First-principles data

Calculations on orthorhombic ordered Zr0.5Ti0.5O2 (No. 51) (+1.5% axial strain in the [010] direction) with PET-MAD-S 1.6+D3(BJ) (machine-learned potential) yield an average volume per atom of 13 Å³/atom.

With SCAN, we obtain for cubic RuZrCa2O6 (No. 225) (remark: doubtful: it includes the strain energy of another functional's geometry) a ΔEf of -2.7 eV/atom.

Calculations on tetragonal AlW4Zr2Ta (No. 123) with LDA (VWN) yield a near-Fermi-level density of states (DOS, window half-width ≈ 0.2 eV) of 1.040 states/eV per atom.

Calculations on monoclinic InBi3SeTe5 (No. 8) with PET-OMAD-S (machine-learned potential) yield a wavenumber of the lowest-lying optical phonon at the Brillouin zone centre (negative if imaginary) of 31.58 cm-1.

Calculations on A15 V3Pt (Pm-3n) (-1.5% biaxial strain in the (110) plane) with PBE yield a density of 10.55 g/cm^3, a nearest-neighbor distance averaged over all atoms of 2.454 Å, a min. Pt–1NN distance of 2.659 Å, a longest Pt bond length in the first coordination shell of 2.706 Å and a strain along the (110) plane normal of 1.388 %.

With PBE, we obtain for hexagonal RuMnAs (No. 189) ((0001) biaxial strain, ε = -3%) an a of 6.325 Å, a unit-cell parameter c of 3.736 Å, a density of 8.887 g/cm^3, a nearest-neighbor distance averaged over all atoms of 2.472 Å, a min. Ru–1NN distance of 2.390 Å and a longest Ru bond length in the first coordination shell of 2.473 Å. In experiments on unstrained RuMnAs (P-62m), a = 6.518, c = 3.619 Å.

With PBEsol, we obtain for monoclinic VZnAsO6 (No. 8) a calculated lowest direct bandgap of 2.177 eV.

Calculations on rhombohedral ordered Mg0.2Hg0.8S (No. 160) with MACE-MPA-0 (machine-learned potential) yield an arithmetic mean of the Voigt and Reuss shear moduli of 14.92 GPa, a Hill-averaged Young's modulus of 40.62 GPa, an elastic tensor component C11 of 71.11 GPa, an elastic tensor component C12 of 42.92 GPa, an elastic tensor component C13 of 32.76 GPa and an elastic tensor component C33 of 79.07 GPa.

Calculations on orthorhombic Al2GaSc3N6 (No. 38) ((100) biaxial strain, ε = +2.4%) with PBEsol yield a me* of 0.33 m_e.

Calculations on trigonal Ti2Si3C5 (No. 156) with PBE yield a calculated VBM–CBM gap of 1.1 eV.

With r2SCAN, we obtain for PbIrPAs (P3m1) (+2% biaxial strain in the (0001) plane) a near-Fermi-level density of states (DOS, window half-width ≈ 0.2 eV) of 0.408 states/eV per atom, an avg. Fermi velocity vF of 6.364 10⁵ m/s, a ΔE vs. the undeformed cell of 10.10 meV atom⁻¹ and a mean biaxial stress (tension positive) of 3.166 GPa.

Calculations on Ba2H3NSe6 (P-62m) with MACE-MPA-0 (machine-learned potential) yield an average volume per atom of 25 Å³/atom.

With PET-OMat-S (machine-learned potential), we obtain for Ga3SbSeTe5 (Cm) an average volume per atom of 32 Å³/atom.

Calculations on orthorhombic RuCo2Si6 (No. 71) with r2SCAN yield a calculated VBM–CBM gap of 0.0 eV.

Calculations on orthorhombic ordered FeSn0.25Ge1.75 (No. 38) ((100) biaxial strain, ε = +2%) with LDA yield a near-Fermi-level density of states (DOS, window half-width ≈ 0.4 eV) of 0.544 states/eV per atom, a spin polarization P close to the Fermi level of -21.94 % and a max. atomic spin moment ms of 1.584 Bohr magnetons.

With revPBE+D3(BJ), we obtain for Cs2O6IBr (Cm) an average volume per atom of 21 Å³/atom.